Calculated properties

When the (010) surface plane of monoclinic Pd5Se in C2/m (8.7 Å thin film) is calculated with DFT-HSE06, the calculated electronic band gap is 0.00 eV.

When the neutral point defect Ga_{P} (site 2 of 2) in triclinic Ga7InP2As6 in P1 (32 atoms/cell) is calculated with DFT-r2SCAN, the mean outward NN displacement Δr around the defect is 0.061 Å and the displacement d_max of the most displaced host atom is 0.078 Å.

We ran DFT (LDA) on the (110) surface plane of monoclinic ordered Ba0.2Ca0.8Te in C2/m (8.6 Å thin film) and found that its calculated minimum vertical band gap is 1.697 eV.

When the point defect Si_{C} (next to 6 Hf) in monoclinic Ta4Hf2C5 in C2/m (sublattice concentration 1/15) is calculated with rev-vdW-DF2 (remark: doubtful: it includes the strain energy of another functional's geometry), the substitution energy is 1.59 eV.

When tetragonal Al4NiIrRu4 in P4mm is calculated with DFT-PBEsol (remark: without LO-TO splitting), the highest-frequency Γ mode without LO–TO splitting is 346 cm-1.

When the neutral point defect O_{i} in tetragonal Bi3Ba6O2 in I4/mmm (33 atoms/cell) is calculated with DFT-PBEsol, the DOS within ~0.4 eV of E_F is 0.610 states/eV per atom.

When the (001) surface plane of orthorhombic Ag2ClF2 in Fddd (4.7 Å thin film) is calculated with optB88-vdW, the vacuum work function is 6.98 eV.

We ran PET-OMAD-S (machine-learned potential) on the neutral point defect Zn_{Pd} (site 3 of 3) in tetragonal GaZn3Pd4Ba2 in P-4m2 (30-atom cell, μ_i = μ_i(pure element)) and found that its defect formation enthalpy ΔH_f is 1.03 eV.

We ran MACE-MPA-0 (machine-learned potential) on the point defect Fe_{Mn} in cubic Ir7Mn4Ge6 in Im-3m (sublattice concentration 1/8) (remark: not the ground state) and found that its substitution energy is 0.84 eV.

We ran DFT-r2SCAN on monoclinic Sn8Au5Ag3 in C2/m and found that its DOS within ~0.4 eV of E_F is 0.335 states/eV per atom and its ΔE_mix vs. P63/mmc AuSn and P63/mmc AgSn is -10.23 meV/atom.

When the (010) surface plane of monoclinic ordered Hf0.5Zr1.5S3 in C2/m (5.3 Å thin film) is calculated with DFT-HSE06 (remark: doubtful: it includes the strain energy of another functional's geometry), the surface formation energy is 0.56 J/m2.

We ran BEEF-vdW on triclinic Sn2W2Te3S5 in P1 (remark: doubtful: the cells may differ in a second way, such as a distortion that only some of them made, so their differences needn't come from the stated change) and found that its DOS within ~0.4 eV of E_F is 0.461 states/eV per atom.

When trigonal Ni3IrSe8 in P-3m1 is calculated with rVV10, the DOS within ~0.4 eV of E_F is 0.493 states/eV per atom, the modulus of rigidity (Hill average) is 25.41 GPa, the VRH-averaged elastic modulus E is 66.79 GPa, the elastic stiffness coefficient c11 is 143.5 GPa, the elastic stiffness coefficient c12 is 53.49 GPa and the elastic stiffness coefficient c13 is 32.38 GPa.

We ran DFT-r2SCAN on orthorhombic AuLa in Pnma and found that its cell parameter a is 7.623 Å, its unit-cell edge length b is 4.868 Å, its cell length c is 5.938 Å, its density ρ is 10.12 g/cm³, its average nearest-neighbour interatomic distance is 3.120 Å and its mean interatomic distance between gold and its 9 nearest neighbouring atoms is 3.176 Å. In the lab, AuLa (Pnma) shows a = 7.605 Å (single crystal, 295 K, single-crystal X-ray diffraction, on the paper's own axes).

We ran DFT-r2SCAN on the neutral point defect V_{N} (site 1 of 3) in monoclinic Zr7CN6 in C2/m (42-atom cell, μ_i = μ_i(pure element)) and found that its defect formation enthalpy ΔH_f is 3.51 eV.

When the (001) surface of YNi4As2 in P42/mnm (3.7 Å film) is calculated with DFT-PBEsol, the DOS within ~0.2 eV of E_F is 0.850 states/eV per atom.

When a sheet of Nb2CSTe in P3m1 (1 layer) is calculated with TASK, the calculated electronic band gap is 0.00 eV.

We ran DFT (LDA) on the (100) surface of Cu5Ge in C2/m (7.6 Å film) (remark: doubtful) and found that its DOS within ~0.2 eV of E_F is 0.262 states/eV per atom.

When the point defect Pb_{Sn} (9-fold site) in hexagonal Sn4Rh6La in P-6m2 (sublattice concentration 1/12) is calculated with DFT-HSE06, the DOS within ~0.4 eV of E_F is 0.321 states/eV per atom.

We ran optB86b-vdW on the neutral point defect Se_{Sn} (next to 3 S and 3 Se) in monoclinic SnPb3S3Se in Cm (48-atom cell, μ_i = μ_i(pure element)) (remark: doubtful: it includes the strain energy of another functional's geometry) and found that its defect formation enthalpy ΔH_f is 1.95 eV.

We ran DFT-PBEsol on cubic AlOsMoLi in F-43m and found that its B_0 is 201 GPa.

When a (101) film of Nb2Cu (about 8 Å thick, with Ni for the outermost Cu) is calculated with DFT-r2SCAN, the DOS within ~0.2 eV of E_F is 1.053 states/eV per atom.

We ran vdW-DF2 on tetragonal ordered Mg0.5Zn0.5O in P-4m2 and found that its calculated largest energy gap near the Fermi level is 1.903 eV and its calculated energy gap between occupied and unoccupied states is 1.903 eV. As measured, Mg0.5Zn0.5O (alloy) has a band gap of 4.5 eV (film).

We ran DFT-r2SCAN on hexagonal NbLaSi3 in P63/mmc and found that its DOS within ~0.4 eV of E_F is 0.409 states/eV per atom.

When the point defect Fe_{Mn} in orthorhombic MnCsO4 (sublattice concentration 1/4) is calculated with r2SCAN+rVV10, the total spin magnetic moment of the cell is 1 μ_B and the maximum site-projected spin moment is 0.681 μ_B.

When Cd substituting for Ga in LaYPd5Ga2 in P4/mmm (1 in 8) is calculated with DFT-HSE06, the DOS within ~0.4 eV of E_F is 0.410 states/eV per atom.

We ran r2SCAN+SOC on the point defect Zr_{Ta} (15-fold site) in rhombohedral Ir6Ta7 in R-3m (sublattice concentration 1/28) (remark: doubtful: it includes the strain energy of another functional's geometry) and found that its substitution energy is -0.30 eV.

When monoclinic AsP5 in Cm is calculated with PET-MAD-S 1.6+D3(BJ) (machine-learned potential), the lowest Γ-point phonon frequency excluding acoustic modes (imaginary reported as negative) is 79.86 cm-1.

When the neutral point defect Au_{Y} in tetragonal Bi2AuY in P4/mmm (32-atom cell, μ_i = μ_i(pure element)) is calculated with DFT (LDA) (remark: doubtful: it includes the strain energy of another functional's geometry), the defect formation enthalpy ΔH_f is 2.80 eV.

We ran BEEF-vdW on cubic ZnNiCoGe in F-43m and found that its total magnetic moment per atom is 0.23 μB/atom.

We ran DFT-PBEsol on the point defect Na_{Ca} in orthorhombic CaGe2O5 in Pbam (sublattice concentration 1/4) and found that its calculated largest energy gap near the Fermi level is 2.792 eV and its calculated energy gap between occupied and unoccupied states is 0.000 eV.

When the (100) surface plane of orthorhombic SnCdO3 in Pnma (5.6 Å thin film) is calculated with HSEsol, the IP is 7.04 eV.